Computed values

compound  symmetry  system  method  result  measured
baddeleyite (ZrO₂)  -  -  DFT-PBE  ρ_calc 5.673 g/cm^3; mean distance to the closest neighbouring atom 2.094 Å; cell parameter a 5.190 Å; b-axis length 5.242 Å; c lattice constant 5.379 Å; lattice parameter β (conventional cell) 99.68 degrees  density 5.7 g/cm³ (monoclinic), a = 5.148, b = 5.203, c = 5.316 Å (on the paper's own axes)
rock-salt ScS  -  -  DFT-PBEsol  ρ_calc 3.738 g/cm^3; mean distance to the closest neighbouring atom 2.577 Å; cell parameter a 5.153 Å; mean distance between the scandium site and the 6 closest atoms 2.577 Å  density 3.59 g/cm³ (pycnometry), a = 5.19 Å (NaCl type, 298 K)
MgZn₂O₃ (magnesium zinc oxide)  P3m1  P3m1 configuration, 17% heteroatomic pairs  DFT-PBE  ρ_calc 4.575 g/cm^3; mean distance to the closest neighbouring atom 1.996 Å; cell parameter a 3.290 Å; c lattice constant 15.73 Å  -
rhombohedral perovskite AlLaO₃  -  -  DFT-PBEsol  ρ_calc 6.583 g/cm^3; mean distance to the closest neighbouring atom 2.016 Å; cell parameter a 5.353 Å; c lattice constant 13.05 Å; mean distance between the lanthanum site and the 3 closest atoms 2.482 Å  density 6.51 g/cm³ (pseudocubic perovskite, single crystal, 298 K), a = 3.78 Å (perovskite)